Computed values

DFT (r2SCAN) predicts that Co2 Si3 Ti1 Zr2 (space group Cmc2₁) ((001) in-plane biaxial strain of -1%) has a lattice constant a of 3.718 Å, a b lattice parameter of 9.831 Å, a cell parameter along the c axis of 12.75 Å, a crystal density of 6.162 g/cm^3, an average distance from each atom to its closest neighbor of 2.408 Å and a shortest Si–neighbor distance in the first coordination shell of 2.223 Å.
DFT (r2SCAN) predicts that In2 S1 Te2 (space group Imm2) has a lattice constant a of 4.392 Å, a b lattice parameter of 12.79 Å, a cell parameter along the c axis of 6.053 Å, a crystal density of 5.047 g/cm^3 and an average distance from each atom to its closest neighbor of 2.582 Å.
hybrid DFT (HSE06) predicts that B1 Cd1 H5 (space group C2/c) ((001) in-plane biaxial strain of -0.5%) has a lattice constant a of 6.720 Å, a b lattice parameter of 7.357 Å, a cell parameter along the c axis of 6.662 Å, a crystal density of 2.925 g/cm^3, an average distance from each atom to its closest neighbor of 1.402 Å and a shortest Cd–neighbor distance in the first coordination shell of 1.836 Å.
DFT (PBEsol) gives Mo2 O8 Ta1 (space group C2/m) a lattice constant a of 9.351 Å, a b lattice parameter of 5.894 Å, a cell parameter along the c axis of 6.586 Å, a crystal density of 4.663 g/cm^3, an average distance from each atom to its closest neighbor of 1.811 Å and a β (conventional cell) of 100.7 °.
DFT (r2SCAN) predicts that Bi1 S5 Sc3 Se1 (space group P2₁/m) has a lattice constant a of 10.83 Å, a b lattice parameter of 3.851 Å, a cell parameter along the c axis of 10.95 Å, a crystal density of 4.492 g/cm^3, an average distance from each atom to its closest neighbor of 2.620 Å and a β (conventional cell) of 109.4 °.
DFT (r2SCAN) gives Nb2 Pd3 Ru1 Si4 (space group P4̄m2) (external pressure of 15 GPa) a lattice constant a of 3.693 Å, a cell parameter along the c axis of 10.47 Å, a crystal density of 8.360 g/cm^3, an average distance from each atom to its closest neighbor of 2.401 Å and an average distance from the Pd site to the atoms in its nearest-neighbour shell of 2.504 Å.
HSE06+D3 gives C₂H₁₂N₁₂O₄ (space group C2/c) (external pressure of 1 GPa) a lattice constant a of 20.21 Å, a b lattice parameter of 4.207 Å, a cell parameter along the c axis of 14.78 Å, a crystal density of 1.704 g/cm^3, an average distance from each atom to its closest neighbor of 1.131 Å and a shortest O–neighbor distance in the first coordination shell of 0.985 Å. Measurements on C2H12N12O4 (C2/c) find a = 20.62, b = 4.31, c = 15.051 Å (173 K, X-ray diffraction, on the paper's own axes).
r²SCAN+D3(BJ) predicts that O4 Ru1 (space group C2/c) ((100) in-plane biaxial strain of -2%) has a lattice constant a of 9.195 Å, a b lattice parameter of 4.221 Å, a cell parameter along the c axis of 8.105 Å, a crystal density of 3.878 g/cm^3, an average distance from each atom to its closest neighbor of 1.688 Å and a shortest Ru–neighbor distance in the first coordination shell of 1.688 Å. Experiment gives unstrained O4 Ru1 (monoclinic, C2/c) a density of 3.29 g/cm³ (relative density).